NbSn4S8Se2 in C2/m was studied in rev-vdW-DF2, where its electronic DOS in a window of about ±0.4 eV centered on the Fermi energy equals 0.219 states/eV per atom.
Within sX-LDA, In2TeSe in P3m1 is found to have a CBM effective mass of 0.08 m_0.
BS in Fmm2 was studied in HSEsol, where its theoretical band-gap energy equals 2.84 eV. Experimentally, BS (rhombohedral (r-BS), R-3m) has an optical gap of 3.1 eV (powder, absorption onset at 400 nm, p-type, UV-vis absorption).
Within PBEsol, BaMgAu in P-62m (uniaxial strain ε = -1.5% along [11-20]) is found to have a theoretical band-gap energy of 0.00 eV.
Within r2SCAN+D3(BJ), C4H12F4O2S2Sn2 in P-1 (pressurized to 4.5 GPa) is found to have an a-axis lattice constant of 5.138 Å, a unit-cell edge length b of 7.320 Å, a unit-cell edge length c of 7.271 Å, a ρ_calc of 3.183 g/cm3, an average nearest-neighbor distance of 1.377 Å and a shortest S–neighbor distance in the first coordination shell of 1.536 Å. In experiments on C4H12F4O2S2Sn2 (P-1), a = 5.672, b = 7.76, c = 7.88 Å (single crystal, 100 K, single-crystal X-ray diffraction, on the paper's own axes).
Within HSE06, TiSn3S6Se2 in C2 (pressurized to 1 GPa) is found to have a theoretical band-gap energy of 0.89 eV.
arsenic selenide in C2/m was studied in PET-OMAD-S+D3(BJ) (machine-learned potential), where its mean atomic volume equals 21.3 Å³ per atom. As measured, As2Se3 (C2/m) has a volume of 23.13 Å³/atom (diffraction).
chalcopyrite MgSiP2 in I-42d (-4.5% uniaxial strain along [110]) was studied in GW (G0W0@r2SCAN), where its theoretical band-gap energy equals 2.31 eV. Experimentally, unstrained MgSiP2 (chalcopyrite, I-42d) has a band gap of 2.34 eV (UV-vis-NIR transmittance).
Within PBEsol, Li2PbI4 in Imma is found to have a theoretical smallest direct gap of 1.073 eV.
AuHg2AlSe4 in I-42m was studied in HSE06, where its theoretical smallest direct gap equals 0.373 eV.
Within r2SCAN, CoGaB2O6 in R-3 (ferromagnetically ordered) is found to have a magnetic moment of 0.40 μB per atom.
ZnAl4Sb4S in R3m (at the lattice parameters of ZnAl4As4S) was studied in MVS, where its orientationally averaged effective hole mass (harmonic average) equals 0.318 m_0.
orthorhombic lanthanum tantalate was studied in B3LYP (remark: doubtful: it includes the strain energy of another functional's geometry), where its relative total energy (Pbca phase taken as zero) equals -8.110 meV/atom.
silicon dioxide in I41/amd (uniaxial strain ε = -0.5% along [100]) was studied in DD-RSH-CAM, where its theoretical smallest direct gap equals 11.84 eV. When unstrained SiO2 (P42/mnm) is measured, the optical gap is 8.75 eV (single crystal, 290 K, optical absorption threshold).
TaCoSi in Cmcm was studied in PET-OMat-S (machine-learned potential), where its lowest optical phonon frequency at Γ (imaginary shown as negative) equals 111.5 1/cm.
Ba4CuAuSb2 in P4/mmm was studied in PET-OMat-S (machine-learned potential), where its formation enthalpy equals -0.74 eV per atom.
RuNiCu in Imm2 was studied in optB88-vdW, where its mean atomic volume equals 12.4 Å³ per atom.
Within HSEsol, Yb2PdAuSb2 in P-4m2 is found to have a theoretical band-gap energy of 0.00 eV.
SrPbHgO2Cl2 in Cm was studied in r2SCAN, where its polycrystalline transverse sound velocity equals 1.575 km s⁻¹ and its Debye temperature from elastic wave velocities equals 187.6 K.
Cs4Ca2Cl4IBr3 in Amm2 (uniaxial strain ε = +1% along [010]) was studied in HSE06, where its theoretical band-gap energy equals 5.44 eV.
Within PBEsol, LaTa2Si2C in P4/mmm is found to have a mean atomic volume of 17.2 Å³ per atom.
Within MACE-MPA-0 (machine-learned potential), Pt5NiAg4 in P4/mmm is found to have a lowest optical phonon frequency at Γ (imaginary shown as negative) of 28.73 1/cm.
Sc4CoAu2Ga in R-3m was studied in PET-OMat-S (machine-learned potential), where its G_VRH equals 30.89 GPa, its Hill Young's modulus EH equals 83.72 GPa, its elastic stiffness c11 equals 146.8 GPa, its elastic stiffness c12 equals 81.06 GPa, its elastic stiffness c13 equals 63.90 GPa and its elastic stiffness c33 equals 156.3 GPa.
Au3InSbBi in P21/m was studied in HSE06, where its electronic DOS in a window of about ±0.4 eV centered on the Fermi energy equals 0.290 states/eV per atom.
Within HSE06, Fr3RbAu4 in Pmmm is found to have a theoretical smallest direct gap of 1.037 eV and an orientationally averaged effective hole mass (harmonic average) of 0.223 m_0.
Within PET-OMat-S (machine-learned potential), Pd8Zn2Bi in C2/m is found to have a lowest optical phonon frequency at Γ (imaginary shown as negative) of 63.34 1/cm.
LiScZr2O6 in R3 was studied in PBEsol, where its formation enthalpy equals -3.32 eV per atom.
Within r2SCAN, Hf4MgC2As in P-6m2 (+0.8% uniaxial strain along [0001]) is found to have a mean ε_trans of -0.153 %.
CoAlCl6 in C2/c was studied in HSE06, where its theoretical band-gap energy equals 3.43 eV.
Within OFR2, Ca2RhAlO6 in C2/m is found to have a magnetic moment of 0.18 μB per atom.
Cu2CdGeSe2Te2 in C2 was studied in PBEsol, where its formation enthalpy equals -0.22 eV per atom.
Within LDA, plutonium monosilicide in Fm-3m (remark: not the ground state; without LO-TO splitting) is found to have a highest phonon wavenumber at q = 0 (without LO–TO splitting) of 247 1/cm.